Al2Fe3Si3 in P-1, point defect Ga_Al (15-fold site), 1-in-8 replacement
functional: LDA
remark: doubtful: it includes the strain energy of another functional's geometry
energy of substitution: 0.4 eV

ordered GaTe0.125Se0.5S0.375 in P3m1, neutral point defect Ga_Se (site 2 of 4), 48-site supercell
functional: LDA
remark: doubtful: the moment doesn't fit the electron count, so bands are partly filled on this k-mesh
net magnetic moment of the simulation cell (spin only): 0.643 μ_B
maximum local spin moment: 0.078 μ_B

ordered BaIn3.5Al0.5 in C222, point defect Pb_In (site 1 of 5), 1-in-21 replacement
functional: r2SCAN
unit cell dimension a: 7.036 Å
unit cell dimension b: 7.018 Å
unit-cell edge length c: 12.03 Å
⟨d_NN⟩ (dopant site, 4-fold coordination): 3.065 Å
per-atom volume change ΔV/V_0: 0.954 %

(110) Cd2AgCe surface in Fm-3m, film 5.0 angstroms in thickness
functional: HISS
net magnetic moment μ: 0.3 μB per atom

(100) NiHfSi3 surface in Cmmm, film 5.8 angstroms in thickness
functional: vdW-DF2
mean density of states in a window of roughly ±0.2 eV centred on E_F: 0.519 states/eV per atom

Sn2WMo2S10 in P1
functional: HSE06
calculated widest band gap in the vicinity of the Fermi level: 0.753 eV
calculated energy gap between occupied and unoccupied states: 0.753 eV

Ag2Ga3Al6 in R-3m, neutral Ga-on-Ag antisite, 44-atom cell
functional: PBEsol
mean density of states in a window of roughly ±0.4 eV centred on E_F: 0.335 states/eV per atom

(010) ordered Sc0.5In0.5N surface in Pmc21, film 12.2 angstroms in thickness
functional: HISS
ionization potential (IP): 6.0 eV

chalcopyrite MgSiP2, point defect Ir_Si, 1-in-10 replacement
functional: HSE06
calculated widest band gap in the vicinity of the Fermi level: 0.555 eV
calculated energy gap between occupied and unoccupied states: 0.301 eV
net magnetic moment of the simulation cell (spin only): 1 μ_B
maximum local spin moment: 0.349 μ_B
measured: undoped MgSiP2 (chalcopyrite, I-42d): band gap = 2.34 eV (UV-vis-NIR transmittance)

CrPd3Cu3, (0001) film, about 11 Å thick (on the ordered crystal's own axes), with Ti for the outermost Cr
functional: PBEsol
net magnetic moment μ: 0.3 μB per atom

Y3AgIn5 in P31m, neutral In vacancy (12-fold site), 27-atom cell, from the pure elements
functional: HSE06
remark: doubtful: it includes the strain energy of another functional's geometry
formation enthalpy: 1.2 eV

Cu4HfY in P4/mmm
functional: SevenNet-l3i5 (machine-learned potential)
formation energy from the elements: -0.2 eV atom⁻¹